DFT results

Formula, Space group, Case, Method, Remark, Result, experiment
N2 O1 Ti6, P-31m, "Bi on the Ti site (Bi_Ti), doped with 16.7% bismuth", r2SCAN+rVV10, -, average DOS within approximately ±0.4 eV of the Fermi level 0.453 states/eV per atom, -
Co2 Mn3, C2/c, -, PBEsol, -, cell parameter a 8.135 Å; b-axis lattice constant 4.250 Å; unit-cell parameter c 6.252 Å; D_calc 9.317 g/cm³; mean NN distance 2.378 Å; interaxial angle β in the conventional cell 111.2 deg, -
NaFeH3, P63/mmc, "(11-20) surface, 7.5 Å film", PBEsol, -, average DOS within approximately ±0.2 eV of the Fermi level 0.462 states/eV per atom; spin polarization ratio near the Fermi energy -66.80 %; largest local magnetic moment (spin contribution) 1.618 μB, -
Cu6 Ta1 Te8 V1, P-4m2, "neutral Cu vacancy (Vac_Cu) (site 1 of 3), 32-atom simulation cell", r2SCAN, -, average outward displacement of the defect's nearest neighbors -0.094 Å; greatest distance moved by any host atom 0.107 Å, -
Mo4 Nb5(0001) slab, P-3m1, film 8.3 angstroms in thickness, HSE06, doubtful: it includes the strain energy of another functional's geometry, surface energy γ 2.78 J/m², -
K4BeP2, R-3m, "(11-20) surface, 13.8 Å film", PBEsol, -, E_vac − E_VBM 2.74 eV, -
Ba1 Cu1 Ir1 Rh1, R3m, -, PBEsol, -, cell parameter a 4.332 Å; unit-cell parameter c 16.23 Å; D_calc 9.368 g/cm³; mean NN distance 2.639 Å; minimum nearest-neighbour distance 2.506 Å, -
B1 Fe6 Ta2, Fm-3m, -, PBEsol, -, average DOS within approximately ±0.4 eV of the Fermi level 1.190 states/eV per atom; spin polarization ratio near the Fermi energy -9.20 %; largest local magnetic moment (spin contribution) 0.182 μB, -
Li3LaNb4O12, Im-3, "Zr substituting for Nb, 1 in 8", HSE06, -, average DOS within approximately ±0.4 eV of the Fermi level 0.142 states/eV per atom, -
C2 Hf2 Zr1, R-3m, "Sc on the Zr site (Sc_Zr), substituted fraction x = 1/7", PBEsol, -, energy of substitution 0.76 eV, -
Cu2InAlTe4, I-4, "Ge substituting for In, 1 in 5", TM, doubtful: it includes the strain energy of another functional's geometry, energy of substitution 1.23 eV, -
Cu1 F6 Pt1(10-10) slab, R-3, film 7.2 angstroms in thickness, HSE12s, -, theoretical energy band gap 1.32 eV, -
CoPt5, Cmmm, "(010) surface, 5.8 Å film", r2SCAN, -, average DOS within approximately ±0.2 eV of the Fermi level 0.834 states/eV per atom; largest local magnetic moment (spin contribution) 2.378 μB, -
TaVO5, Pnma, -, r2SCAN+D3(BJ), -, E_form -2.81 eV/atom, -
Ga2 Mg3 Pd3, Cmcm, -, HSE06, -, theoretical energy band gap 0.00 eV, -
α-sodium vanadium trioxide, C2/c, -, PBEsol, -, volume 14.1 Å^3/atom, NaVO3 (Cc): volume = 13.74 Å³/atom (diffraction)